DFT results

With DFT-r2SCAN, we obtain for LaAg2BiS4 (P2/m) a cell volume per atom of 22.8 Å³ per atom.

Calculations on δ-GaSe (P63mc) with RS-DDH yield a computed band gap of 1.90 eV. As measured, GaSe (P63mc) has a band gap of 2.3 eV (film, 3 layers, 77 K, scanning tunnelling spectroscopy).

With DFT-r2SCAN, we obtain for TiRhPtCu (Pmmm) a formation energy of -0.73 eV/atom.

Calculations on InGaCa (P63/mmc) with DFT-r2SCAN (remark: doubtful: it relaxed to a cell whose proportions differ from the given one's by over 8%) yield a cell volume per atom of 24.9 Å³ per atom.